Calculated properties

Q: What does GGA-PBE give for Al6P5N (space group #157)?
A: The enthalpy of formation is -0.68 eV atom⁻¹.

Q: What does BLYP give for Cu5Zn (space group P-3m1) (remark: doubtful: it includes the strain energy of another functional's geometry)?
A: The enthalpy of formation is 0.03 eV atom⁻¹.

Q: What does PBE+D3(BJ) give for Li3AlGa2S6 (space group #5)?
A: The enthalpy of formation is -1.02 eV atom⁻¹.

Task: estimate the SevenNet-l3i5 (machine-learned potential) result for Sr2GaTaO6 (space group P4/mcc).
Answer: enthalpy of formation -2.74 eV atom⁻¹

Task: estimate the MACE-MPA-0 (machine-learned potential) result for Ba2SrSn3O9 (space group P-3m1).
Answer: enthalpy of formation -2.33 eV atom⁻¹

Q: What does RPBE give for B2 RuAl (remark: doubtful: it includes the strain energy of another functional's geometry)?
A: The enthalpy of formation is -0.63 eV atom⁻¹.
Experiment gives it a formation enthalpy of -124 kJ/mol (give or take 0.017, by direct synthesis calorimetry).

Q: What does LDA give for Mn2AgAl (space group #123) (remark: not the ground state)?
A: The enthalpy of formation is 0.23 eV atom⁻¹.

Task: estimate the r²SCAN+rVV10 result for WHfSe4 (space group Cm) (remark: doubtful: it includes the strain energy of another functional's geometry).
Answer: enthalpy of formation -0.87 eV atom⁻¹

Task: estimate the PBE+D3(BJ) result for alpha-Mg3Bi2 (space group P-3m1) (remark: doubtful: it includes the strain energy of another functional's geometry).
Answer: enthalpy of formation -0.21 eV atom⁻¹
As measured, it has a formation enthalpy of -132 kJ/mol (298 K, Knudsen effusion mass spectrometry).

Q: What does GGA-PBEsol give for Li4Ag8ZnGa3 (space group #221)?
A: The enthalpy of formation is -0.24 eV atom⁻¹.

Task: estimate the optB88-vdW result for PtSeTe (space group P3m1) (remark: doubtful: it includes the strain energy of another functional's geometry).
Answer: enthalpy of formation -0.27 eV atom⁻¹

Task: estimate the LAK result for Cd3HgTe2S2 (space group #8) (remark: doubtful: it includes the strain energy of another functional's geometry).
Answer: enthalpy of formation -0.51 eV atom⁻¹

Q: What does PET-OMAD-S (machine-learned potential) give for Li4BaN2 (space group #141)?
A: The enthalpy of formation is -0.46 eV atom⁻¹.

Q: What does PET-OMAD-S (machine-learned potential) give for a nanosheet of Nb2CS2 (space group #166) (1 ML) (remark: doubtful: it includes the strain energy of another functional's geometry)?
A: The enthalpy of formation is -0.98 eV atom⁻¹.

Task: estimate the PW91 result for Mn2Co3Ni3 (space group #115) (remark: doubtful: it includes the strain energy of another functional's geometry).
Answer: enthalpy of formation -0.01 eV atom⁻¹

Q: What does GGA-PBEsol give for Y2GaN3 (space group #146)?
A: The enthalpy of formation is -1.20 eV atom⁻¹.

Task: estimate the MACE-MPA-0+D3(BJ) (machine-learned potential) result for CaAl2Ga2O7 (space group #2).
Answer: enthalpy of formation -2.78 eV atom⁻¹

Q: What does PET-OMAD-S (machine-learned potential) give for MoSi7C8 (space group #160)?
A: The enthalpy of formation is -0.13 eV atom⁻¹.

Task: estimate the r²SCAN+D3(BJ) result for WMoS3Se (space group Cm).
Answer: enthalpy of formation -0.94 eV atom⁻¹

Q: What does PBE+D3(BJ) give for BiScSe2Te (space group #160)?
A: The enthalpy of formation is -0.87 eV atom⁻¹.

Task: estimate the WC result for Al8P6SbAs (space group #160) (remark: doubtful: it includes the strain energy of another functional's geometry).
Answer: enthalpy of formation -0.46 eV atom⁻¹

Task: estimate the PBE+D3(BJ) result for Sn2Te2SSe (space group Cm).
Answer: enthalpy of formation -0.25 eV atom⁻¹

Task: estimate the revTPSS result for Zr8SiCN6 (space group #12) (remark: doubtful: it includes the strain energy of another functional's geometry).
Answer: enthalpy of formation -1.38 eV atom⁻¹

Q: What does LDA give for ordered Hf0.25Zr0.75O2 (space group #111) (remark: doubtful: it includes the strain energy of another functional's geometry)?
A: The enthalpy of formation is -3.84 eV atom⁻¹.

Q: What does r²SCAN give for geikielite (MgTiO3)?
A: The enthalpy of formation is -3.24 eV atom⁻¹.
In experiments on MgTiO3 (R-3), the formation enthalpy is -1571.8 kJ/mol, or -3.2581 eV/atom (298 K).

Task: estimate the PET-OMat-S+D3(BJ) (machine-learned potential) result for In3GaTe2Se2 (space group Cm).
Answer: enthalpy of formation -0.38 eV atom⁻¹

Q: What does WC give for Hf4CN2 (space group #139) (remark: doubtful: it includes the strain energy of another functional's geometry)?
A: The enthalpy of formation is -1.55 eV atom⁻¹.

Task: estimate the PET-OMAD-S (machine-learned potential) result for GeBi2Se4 (space group #160) (remark: doubtful: it includes the strain energy of another functional's geometry).
Answer: enthalpy of formation -0.31 eV atom⁻¹

Q: What does RPBE give for Mg2AlIn3S8 (space group #166)?
A: The enthalpy of formation is -0.88 eV atom⁻¹.

Q: What does revPBE give for Al3PAs2 (space group #119) (remark: doubtful: it includes the strain energy of another functional's geometry)?
A: The enthalpy of formation is -0.53 eV atom⁻¹.

Q: What does r²SCAN give for Al4SnGeSi2O14 (space group #8)?
A: The enthalpy of formation is -2.75 eV atom⁻¹.

Q: What does SCAN give for Hf2ZrTi3NiAl2 (space group Pm) (remark: doubtful: it includes the strain energy of another functional's geometry)?
A: The enthalpy of formation is -0.32 eV atom⁻¹.